DFT results

La3Al2In4 intermetallic (C2/m, #12) by PET-OMAD-S (machine-learned potential) (remark: without LO-TO splitting) => highest phonon wavenumber at q = 0 (without LO–TO splitting) 257 cm-1
CrNb4 intermetallic (I4/m, #87) by MACE-MPA-0 (machine-learned potential) (remark: without LO-TO splitting) => highest phonon wavenumber at q = 0 (without LO–TO splitting) 220 cm-1
Pd6Cu2B (Fm-3m) by DFT-PBEsol (remark: without LO-TO splitting) => highest phonon wavenumber at q = 0 (without LO–TO splitting) 615 cm-1
lead zinc telluride PbZnTe2 (R3m, #160), -2% biaxial strain in the (0001) plane by HSE06+D3 (remark: without LO-TO splitting) => highest phonon wavenumber at q = 0 (without LO–TO splitting) 220 cm-1
CBrN (P4/nmm, #129), at 1 GPa by r2SCAN+D3(BJ) (remark: without LO-TO splitting) => highest phonon wavenumber at q = 0 (without LO–TO splitting) 2245 cm-1 [experimental value: CBrN (Pmmn) at ambient pressure: highest zone-centre phonon 2190 cm⁻¹ (polycrystal, 78 K, Raman)]
PdPtBi2O8 (P2/m) by PET-OMat-S (machine-learned potential) (remark: without LO-TO splitting) => highest phonon wavenumber at q = 0 (without LO–TO splitting) 596 cm-1
ZrSiC2 (Pmm2, #25) by rev-vdW-DF2 (remark: without LO-TO splitting) => highest phonon wavenumber at q = 0 (without LO–TO splitting) 1045 cm-1
ZrCo4Al5 intermetallic (P4/mmm, #123) by MACE-MPA-0 (machine-learned potential) (remark: without LO-TO splitting) => highest phonon wavenumber at q = 0 (without LO–TO splitting) 368 cm-1
Hg6SSe2Te3 (Pmm2, #25) by DFT-PBEsol (remark: without LO-TO splitting) => highest phonon wavenumber at q = 0 (without LO–TO splitting) 236 cm-1
indium gold aluminum antimonide In3AuAl2Sb6 (Pmm2, #25) by PET-MAD-S 1.6 (machine-learned potential) (remark: without LO-TO splitting) => highest phonon wavenumber at q = 0 (without LO–TO splitting) 302 cm-1
Cd4S2SeTe (P-4m2, #115) by DFT-PBEsol (remark: without LO-TO splitting) => highest phonon wavenumber at q = 0 (without LO–TO splitting) 267 cm-1
Ni2CoAl4 intermetallic (R-3m, #166) by MACE-MPA-0 (machine-learned potential) (remark: doubtful: it relaxed to a cell whose proportions differ from the given one's by over 8%; without LO-TO splitting) => highest phonon wavenumber at q = 0 (without LO–TO splitting) 297 cm-1
Nb4CrB6 (Cmmm) by PET-OMat-S (machine-learned potential) (remark: without LO-TO splitting) => highest phonon wavenumber at q = 0 (without LO–TO splitting) 936 cm-1
TaMoCr2C2 (Pm) by SevenNet-l3i5 (machine-learned potential) (remark: without LO-TO splitting) => highest phonon wavenumber at q = 0 (without LO–TO splitting) 703 cm-1
Au8Zn2In intermetallic (C2/m, #12) by MACE-MPA-0 (machine-learned potential) (remark: without LO-TO splitting) => highest phonon wavenumber at q = 0 (without LO–TO splitting) 148 cm-1
titanium copper boride Ti2Cu6B (Fm-3m, #225) by PET-OMat-S (machine-learned potential) (remark: without LO-TO splitting) => highest phonon wavenumber at q = 0 (without LO–TO splitting) 550 cm-1
V2Pb intermetallic (I4/mmm, #139) by DFT-PBEsol (remark: without LO-TO splitting) => highest phonon wavenumber at q = 0 (without LO–TO splitting) 258 cm-1
MgHfYAg intermetallic (P4mm, #99) by DFT-PBEsol (remark: without LO-TO splitting) => highest phonon wavenumber at q = 0 (without LO–TO splitting) 204 cm-1
Ca4AsS2Cl (I4/mmm, #139) by DFT-PBEsol (remark: without LO-TO splitting) => highest phonon wavenumber at q = 0 (without LO–TO splitting) 235 cm-1
Al4B2N4AsP (Cm, #8) by DFT-PBEsol (remark: without LO-TO splitting) => highest phonon wavenumber at q = 0 (without LO–TO splitting) 796 cm-1
murdochite-type MnMg6O8 by BEEF-vdW (remark: without LO-TO splitting) => highest phonon wavenumber at q = 0 (without LO–TO splitting) 594 cm-1
Ru5Rh3 (Im-3m) by DFT-PBEsol (remark: without LO-TO splitting) => highest phonon wavenumber at q = 0 (without LO–TO splitting) 226 cm-1
lead molybdenum fluoride PbMoF6 (I4/m, #87) by PET-OMat-S (machine-learned potential) (remark: without LO-TO splitting) => highest phonon wavenumber at q = 0 (without LO–TO splitting) 577 cm-1
UPd2Sn3 intermetallic (P6/mmm, #191) by PET-OMat-S (machine-learned potential) (remark: not the ground state; without LO-TO splitting) => highest phonon wavenumber at q = 0 (without LO–TO splitting) 228 cm-1